Simulation summary

GGA-PBEsol run on gallium scandium aluminum oxide GaScAl2O6 (space group R3) finished: calculated band gap = 4.60 eV
PBE+D3(BJ) run on laitakarite (Bi4Se3) finished: lattice constant a = 4.273 Å, lattice constant c = 39.46 Å; vs measured: a = 4.27, c = 40 Å (diffraction)
LDA run on Ba2PCl (11-20) (space group R-3m), 9.1-Å-thick slab finished: mean distance to the nearest neighbour = 3.015 Å, distance between the film's outermost nuclei = 6.641 Å, shortest distance between two atoms = 2.996 Å
non-SCC DFTB+LJ (tight binding) run on BN (space group P-6m2), atomically thin sheet, 3L finished: mean electron effective mass = 0.54 m_e
GGA-PBEsol run on ferroelectric orthorhombic HfO2, neutral O monovacancy (4-fold site), supercell size: 24 atoms, chemical potential limit: O-rich (remark: doubtful) finished: formation energy = 6.38 eV
GGA-PBEsol run on manganese zinc telluride MnZnTe2 (space group P-4m2), neutral Mn monovacancy, 32-site supercell finished: mean outward shift of the defect site's first shell of neighbours = -0.168 Å, largest shift of a host atom = 0.176 Å
HSE06@PBE run on ordered In0.5Al0.5N (space group Pmc21) finished: calculated band gap = 2.50 eV; vs measured: In0.5Al0.5N (alloy, wurtzite, P63mc): optical gap 2.56 eV (film, sputtered on sapphire, degenerate n-type 10^20-10^21 cm-3, Burstein-Moss shifted)
LDA run on Mn-Ir compound Mn3Ir, (0001)-oriented film, ca. 8 Å thick finished: density of states within about 0.2 eV of the Fermi level = 1.221 states/eV per atom
RPBE run on thallium bismuth sulfide TlBiS2 (space group R-3m), neutral antisite Bi on the Tl sublattice, biaxially strained by +1.5% in the (0001) plane, supercell of 28 atoms, pure-element chemical potentials (remark: doubtful: it includes the strain energy of another functional's geometry) finished: formation energy = 1.18 eV
r²SCAN run on protactinium carbide PaC2 (space group I4/mmm), (001) surface, 6.1-Å-thick slab finished: surface energy = 1.73 J/m2
HSE06@PBE run on Sb2Se3 (space group Pnma), atomically thin sheet, 1L finished: calculated smallest direct gap = 1.363 eV; vs measured: bulk Sb2Se3 (Pnma): smallest direct gap 1.22 eV
GGA-PBEsol run on WSiC2 (space group P63mc), neutral C vacancy (3-fold site), 32-atom cell finished: density of states within about 0.4 eV of the Fermi level = 0.422 states/eV per atom
GGA-PBEsol run on Ti-In compound TiIn (space group P4/mmm) finished: formation energy = -0.22 eV/atom
AM05 run on yttrium aluminum germanide YAl2Ge2 (space group P-3m1), neutral antisite Al on the Y sublattice, 30-site supercell finished: density of states within about 0.4 eV of the Fermi level = 0.290 states/eV per atom
WC run on HgSiCSe, neutral antisite Si on the Se sublattice in a sheet, supercell of 36 atoms at an in-plane biaxial strain of +1.5% finished: density of states within about 0.4 eV of the Fermi level = 0.294 states/eV per atom
GGA-PBE run on Sn4GeC3 (space group P-43m) finished: volume = 19.3 Å³/atom
MS2 run on hcp Ag (0001) (space group P63/mmc), 4.7-Å-thick slab finished: density of states within about 0.2 eV of the Fermi level = 0.299 states/eV per atom
GGA-PBEsol run on Mn-Fe-Ni compound Mn2FeNi (space group P4/mmm) finished: volume = 11.2 Å³/atom
GGA-PBE run on ZnWO4 (space group C2/c), sheet, 1 layer (remark: doubtful: it includes the strain energy of another functional's geometry) finished: formation energy = -1.94 eV/atom
RPBE run on rock-salt SiC (space group Fm-3m) finished: bulk modulus = 241 GPa; vs measured: SiC (phase not stated): bulk modulus 234 GPa
PBE+D3(BJ) run on chalcopyrite AgGaS2 (space group I-42d), (110) surface, 12.0 Å film finished: ionization energy = 5.95 eV
LDA run on ordered In0.5Ga0.5Se (space group P3m1), atomically thin sheet, 2L finished: cleavage energy = 0.16 J/m2
PET-OMAD-S (machine-learned potential) run on GeSi9C2 (space group P3m1) finished: formation energy = 0.31 eV/atom
PBEsol+D3(BJ) run on titanium oxide Ti2O3 (space group R-3c), (0001) surface, 9.2-Å-thick slab finished: density of states within about 0.2 eV of the Fermi level = 0.988 states/eV per atom
LAK run on ordered Ga1.5Al0.5O3 (space group Cm) finished: calculated widest gap near the Fermi level = 3.680 eV, calculated gap between filled and empty levels = 3.680 eV; vs measured: Ga1.5Al0.5O3 (alloy, monoclinic beta, C2/m): band gap 5.15 eV (film, XPS energy loss onset)
HSE06@PBE run on Zn2SSe (space group R3m), (11-20) surface, 7.8 Å film finished: ionization energy = 6.59 eV
GGA-PBE run on orthorhombic perovskite TiBaO3 finished: volume = 13.4 Å³/atom; vs measured: volume 12.85 Å³/atom (diffraction)
LDA run on α-GeTe (11-20) (space group R3m), 8.4-Å-thick slab finished: ionization energy = 4.87 eV
PET-OMat-S (machine-learned potential) run on Al2Ga3PSb3As (space group Cm) finished: bulk modulus = 54 GPa
GGA-PBEsol run on ordered Sn0.3125Ge0.6875 (space group P3m1), Bi substitutional on Sn (site 4 of 5), 6.67% Bi-doped finished: lattice constant a = 4.208 Å, lattice constant c = 27.73 Å, mean distance from the doped site to its 4 nearest neighbours = 2.733 Å, change in volume per atom = 0.779 %
PBE+D3(BJ) run on PdTaNbS6 (space group Cm), neutral S vacancy (site 1 of 6), 27-atom cell, from the pure elements finished: formation energy = 2.75 eV
MACE-MPA-0 (machine-learned potential) run on 2H delafossite AlAuO2 (10-10), 10.2-Å-thick slab finished: surface energy = 0.82 J/m2